Co5Cu in P-62m by MEAM (force field) -> mean atomic volume 11 Å³/atom
As3B4In4Sb5 in Pmm2, -0.75% uniaxial strain along [100] by DFT (r2SCAN) -> mean atomic volume 24 Å³/atom
FeNO2Sr in P4/mmm, at 2.5 GPa by DFT (PBEsol) -> DOS within ~0.2 eV of EF 0.434 states/eV per atom, spin polarization P close to the Fermi level -13.43 %, maximum spin magnetic moment on a single atom 1.882 μB
purple plague (AuAl2) in Fm-3m, +1% uniaxial strain along [111] by DFT (r2SCAN) -> lattice parameter a 6.019 Å, crystallographic density Dx 7.646 g/cm³, average nearest-neighbor distance 2.603 Å, minimum distance from Al to its nearest neighbors 2.603 Å, distance from Al to its farthest first-shell neighbor 2.615 Å, average transverse strain -0.290 %; vs experiment: unstrained AuAl2 (C1, Fm-3m): density 7.5 g/cm³; unstrained AuAl2 (face-centred cubic, Fm-3m): a = 6 Å
Ga3AlSb4 in Pc by SevenNet-l3i5 (machine-learned potential) -> mean atomic volume 30 Å³/atom
CoPdNi in P3m1 by EAM (force field) (remark: without LO-TO splitting) -> maximum zone-center phonon frequency (no LO-TO splitting) 263 cm-1
Ge2Si in C2/m by AM05 -> formation energy per atom 0.0 eV/atom
1T-HfS2 in P-3m1, +2.4% biaxial strain in the (0001) plane, other dimensions held by PBE+D3(BJ) -> min. optical phonon freq. at Γ (imag. as negative) 144.1 cm-1, average ε∞ 8.325, long-wavelength index of refraction (isotropic average) 2.885; vs experiment: unstrained HfS2 (P-3m1): electronic permittivity 6.2 (in the basal plane), refractive index 2.49
AlLi4O6Ta in Amm2, -3% biaxial strain in the (100) plane by DFT (PBEsol) -> distance from Li to its farthest first-shell neighbor 2.079 Å, out-of-plane strain ε⊥ for the (100) orientation 1.755 %
GeSSe in P3m1, -0.8% biaxial strain in the (0001) plane by PBE+D3(BJ) (remark: without LO-TO splitting) -> maximum zone-center phonon frequency (no LO-TO splitting) 353 cm-1
Heusler Co2FeIn by DFT (PBE) -> mean atomic volume 13 Å³/atom; vs experiment: volume 11.67 Å³/atom (diffraction)
AsPtSr in P6_3/mmc, -1.2% uniaxial strain along [1-100] by DFT (PBE) -> DOS within ~0.2 eV of EF 0.631 states/eV per atom, E(ε) − E(0) 1.113 meV per atom, σ (uniaxial, tension positive) -1.223 GPa
hexagonal diamond elemental silicon in P6_3/mmc by Stillinger-Weber (force field) -> Hill-averaged shear modulus GH 47.96 GPa, polycrystalline Young's modulus (Hill) 124.3 GPa, E − E(R-3) -186.8 meV per atom; vs experiment: Si (Fd-3m): shear modulus 66.6 GPa (isotropic aggregate from single-crystal elastic data), Young's modulus 169 GPa (single crystal, bulk crystal)
AlGe2O6Ta in Fm-3m by DFT (PBEsol) -> conduction-band effective mass 0.27 mₑ
GaInS2 in P-3m1, -1.5% biaxial strain in the (0001) plane by PBE+D3 -> mean atomic volume 24 Å³/atom
Hf2ZrTiSe8 in P-3m1, +2.4% biaxial strain in the (0001) plane by rev-vdW-DF2 (remark: doubtful: the gap is so narrow that the bands may be crossed or inverted) -> calculated min. direct gap 0.107 eV
C7PbSi4 in P-6, -0.75% uniaxial strain along [1-100] by DFT-LDA (remark: doubtful: the gap is so narrow that the bands may be crossed or inverted) -> calculated VBM–CBM gap 0.1 eV
PtSe4V in C2/m, -2.4% biaxial strain in the (100) plane by optB88-vdW -> DOS within ~0.2 eV of EF 0.420 states/eV per atom, spin polarization P close to the Fermi level 56.82 %, maximum spin magnetic moment on a single atom 1.239 μB
S4WZr in P-6m2 by GFN1-xTB (tight binding) (remark: doubtful: it relaxed to a cell whose proportions differ from the given one's by over 8%) -> min. optical phonon freq. at Γ (imag. as negative) 24.22 cm-1
AlB2-type MgB2 in P6/mmm, +1.5% uniaxial strain along [1-100] by DFT (PBE) -> mean atomic volume 10 Å³/atom; vs experiment: unstrained MgB2 (P6/mmm): volume 9.68 Å³/atom (diffraction)
Sb2GaAs3 in P3m1, on the lattice of In2GaAs3 by DFT-LDA -> calculated VBM–CBM gap 0.0 eV
wurtzite AlN in P63mc by PET-OMat-S (machine-learned potential) -> mean atomic volume 11 Å³/atom; vs experiment: volume 10.43 Å³/atom (diffraction)
Au4HfS4 in I-42m by DFT (PBEsol) -> formation energy per atom -0.3 eV/atom
AlB2GaN4 in Cm, Cm order with 46% unlike pairs by PW91 -> mean atomic volume 9 Å³/atom